| Compound | Space group | Case | experiment | Method | Remark | Result |
|---|---|---|---|---|---|---|
| rock-salt YS | Fm-3m | - | shear modulus = 48.9 GPa (from the elastic constants, on a single crystal), Young's modulus = 125.5 GPa (single crystal, isotropic average of ultrasonic single-crystal elastic constants), Poisson's ratio = 0.284 (single crystal, isotropic average of ultrasonic single-crystal elastic constants), C11 = 250 GPa, C12 = 20 GPa | HSE06+D3 | - | shear modulus (isotropic average) 52.5 GPa; E$_{iso}$ 136 GPa; ν (polycrystalline) 0.297; elastic constant C$_{11}$ 285 GPa; elastic constant C$_{12}$ 25.2 GPa; elastic constant C$_{13}$ 25.2 GPa |
| Ni2HfGa | Fm-3m | - | - | r2SCAN+D4 | - | magnetic moment per atom 0.00 μB per atom |
| strontium magnesium fluoride | P2$_1$ | - | - | SCAN | - | a-axis length 7.422 Å; b 16.806 Å; unit cell dimension c 7.749 Å; β angle 104.98 degrees |
| Ba2Cu3O4Cl2 | I4/mmm | - | - | optB86b-vdW | - | magnetic moment per atom 0.07 μB per atom |
| lead hexaferrite | P6$_3$/mmc | - | volume = 10.44 Å³/atom (diffraction) | r2SCANh | - | mean atomic volume 10.7 Å³ per atom |
| Tl$_4$Ta$_2$S$_{11}$ | P$\bar{1}$ | lattice parameters and atomic positions from r2SCAN+rVV10 | - | G0W0@HSE06 | - | theoretical minimum vertical gap between the valence and conduction bands 2.65 eV |
| cubic indium arsenide | F$\bar{4}$3m | - | highest zone-centre phonon = 221.8 cm⁻¹ (polycrystal, 295 K, micro-Raman) | revTPSS | without LO-TO splitting | top zone-centre optical mode 204 cm-1 |
| trippkeite (copper(II) metaarsenite) | - | - | a = 8.592, c = 5.573 Å (trippkeite) | B3LYP | - | a-axis length 9.199 Å; unit cell dimension c 5.631 Å |
| zinc chromite | Fd$\bar{3}$m | - | - | PBEsol+U, on the crystal relaxed again in that | - | ω$_{max}$(Γ) with LO-TO splitting 689 cm-1 |
| YNiSb | F$\bar{4}$3m | - | a = 6.312 Å (diffraction) | PBE | - | a-axis length 6.366 Å |
| Fe3Si | Fm-3m | - | volume = 11.34 Å³/atom (diffraction) | PBE0 | - | mean atomic volume 12.2 Å³ per atom |
| full-Heusler Fe$_2$MnSi | - | - | - | PBEsol | - | enthalpy of formation -0.38 eV atom⁻¹ |
| fluorite-type lutetium dihydride | Fm$\bar{3}$m | - | a = 5.033 Å (diffraction) | r2SCAN+D3 | - | a-axis length 4.968 Å |
| triclinic CuWO4 | P-1 | - | formation enthalpy = -1105 kJ/mol (298 K) | BLYP | - | enthalpy of formation -1.74 eV atom⁻¹ |
| PtAs2 | Pa-3 | - | Debye temperature = 325 K (approximate) | revPBE | - | compressional wave velocity v$_p$ 4.83 km s⁻¹; transverse sound velocity 2.82 km s⁻¹; θ$_{Debye}$ 348 K |
| K2SiO3 | P21/c | - | - | revTPSS | - | theoretical energy band gap 4.18 eV |